Calculated properties

Formula, Space group, Case, measured, Theory, Remark, Result
cubic Cu3N, -, "biaxial ε∥ = +1.5%, (001) plane", "Cu3N (cubic anti-ReO3, Pm-3m): smallest direct gap = 1.68 eV (film, 300 K, FTIR transmission and reflection)", PBEsol+D3(BJ), -, calculated lowest direct bandgap 0.627 eV
trigonal MgCu2S2, "P-3m1, #164", -, -, DD-RSH-CAM, -, calculated lowest direct bandgap 2.648 eV
rhombohedral YGaCO, "R-3m, #166", uniaxially strained by -3% along [1-100], -, DD-r2SCANH, -, calculated lowest direct bandgap 2.650 eV
t-HfO2, -, "biaxial ε∥ = -2.4%, (100) plane", "unstrained HfO2 (monoclinic, P21/c): smallest direct gap = 5.61 eV (powder, 300 K, diffuse reflectance)", HISS, -, calculated lowest direct bandgap 7.115 eV; elastic strain energy 14.51 meV/atom; ⟨σ∥⟩ (tension positive) -9.292 GPa
rhombohedral Zn2Mg2SeTe3, "R3m, #160", uniaxially strained by +2% along [11-20], -, GW (G0W0@r2SCAN), -, calculated lowest direct bandgap 2.707 eV
LaTeF, R-3m, -, -, DFT-PBEsol, -, calculated lowest direct bandgap 1.369 eV
rhombohedral perovskite LaAlO3, -, uniaxially strained by +2.4% along [1-100], "unstrained LaAlO3 (R-3c): band gap = 5.6 eV (single crystal, optical measurement)", DFT-r2SCAN, -, calculated lowest direct bandgap 4.096 eV
ZnAlPS, R3m, -1% biaxial strain in the (10-10) plane, -, DFT-HSE06, -, calculated lowest direct bandgap 3.139 eV
wurtzite GaAs, -, "biaxial ε∥ = -1.5%, (11-20) plane", "unstrained GaAs (sphalerite, F-43m): band gap = 1.42 eV (298 K)", SCAN0, -, calculated lowest direct bandgap 2.109 eV
tetragonal GeSiO4, "I41md, #109", uniaxially strained by +2% along [110], -, PBE0, -, calculated lowest direct bandgap 5.958 eV
SiP, C2/m, -1.5% uniaxial strain along [010], unstrained SiP (Cmc21): band gap = 1.71 eV, LC-ωPBE, -, calculated lowest direct bandgap 6.288 eV
tetragonal BeCdSn2As4, "I-4, #82", -, -, DFT-r2SCAN, -, calculated lowest direct bandgap 0.461 eV
Ca4SeTe3, Cmmm, -, -, DFT-HSE06, -, calculated lowest direct bandgap 2.363 eV
rhombohedral Sn2GeSi, "R3m, #160", "biaxial ε∥ = -1.5%, (0001) plane", -, GW (G0W0@r2SCAN), doubtful, calculated lowest direct bandgap 0.734 eV
trigonal Cs3As2Cl9, "P-3m1, #164", -, -, DFT-HSE06, -, calculated lowest direct bandgap 3.438 eV
tetragonal Tl2CaGeS4, "I-42m, #121", -, -, evGW0@PBEsol, -, calculated lowest direct bandgap 1.978 eV
Cu2Bi2O2SSe, P4mm, +1.2% uniaxial strain along [001], "unstrained BiCuOS0.5Se0.5 (alloy, P4/nmm): band gap = 0.89 eV (infrared diffuse reflectance)", r2SCAN+D3(BJ), -, calculated lowest direct bandgap 0.896 eV
GaAlB2N4, Pm, +3% biaxial strain in the (010) plane, -, LAK, -, calculated lowest direct bandgap 4.098 eV
SiGe, P4322, -1.2% uniaxial strain along [001], -, HSEsol, -, calculated lowest direct bandgap 0.784 eV
alpha-Zn2V2O7, "C2/c, #15", uniaxially strained by -1.5% along [001], -, r2SCAN0, -, calculated lowest direct bandgap 5.395 eV; elastic strain energy 1.159 meV/atom; uniaxial stress σ (positive in tension) -1.884 GPa
CsNbS2, P-6m2, -, -, GW (G0W0@HSE06), -, calculated lowest direct bandgap 1.455 eV
RbYS2, R-3m, at 1 GPa, -, HSE06@PBE, -, calculated lowest direct bandgap 4.005 eV
Rb3AuI2, I4/mmm, -, -, DD-r2SCANH, -, calculated lowest direct bandgap 4.850 eV
rhombohedral HfS2, "R-3m, #166", "ε = +1% along [0001], all other strain components zero", -, GW (G0W0@r2SCAN), -, calculated lowest direct bandgap 3.382 eV
monoclinic Hf3ZrO8, "P2/m, #10", -, -, DFT (LDA), -, calculated lowest direct bandgap 3.683 eV
monoclinic CsK2Rb2F5, "C2/m, #12", uniaxially strained by -1% along [001], -, DFT-HSE06, -, calculated lowest direct bandgap 7.795 eV
Rh2O3(II)-type In2O3, -, uniaxially strained by +1.5% along [010], "unstrained In2O3 (cubic bixbyite, Ia-3): band gap = 2.7 eV (single crystal, photoemission)", sX-LDA, -, calculated lowest direct bandgap 2.211 eV
trigonal CaBeAsH, "P3m1, #156", lattice parameters set to SrBeAsH values, -, DSH, -, calculated lowest direct bandgap 3.268 eV
MgCd2Zn2S5, Imm2, -, -, DFT-HSE06, -, calculated lowest direct bandgap 2.755 eV
Ba3CaSe4, P4/mmm, "-4.5% uniaxial strain along [110], other dimensions held", -, DFT (LDA), -, calculated lowest direct bandgap 1.556 eV
monoclinic Cd4Zn2SeS3Te2, "C2, #5", "biaxial ε∥ = -4.5%, (001) plane", -, DFT-HSE06, -, calculated lowest direct bandgap 1.550 eV; elastic strain energy 21.71 meV/atom; ⟨σ∥⟩ (tension positive) -2.978 GPa
rhombohedral CdMg3S3Se, "R3m, #160", -, -, r2SCAN+rVV10, -, calculated lowest direct bandgap 2.748 eV